Calculated properties

## TaSn (P63/mmc)
DFT-PBEsol results
remark: without LO-TO splitting
top zone-centre optical mode: 236 cm-1

## CO2-III
DFT (LDA) results
remark: without LO-TO splitting
top zone-centre optical mode: 2379 cm-1
experimental value: CO2 (alpha-CO2 (cubic), Pa-3): highest zone-centre phonon 2344 cm⁻¹ (film, 65 K, infrared transmission spectroscopy)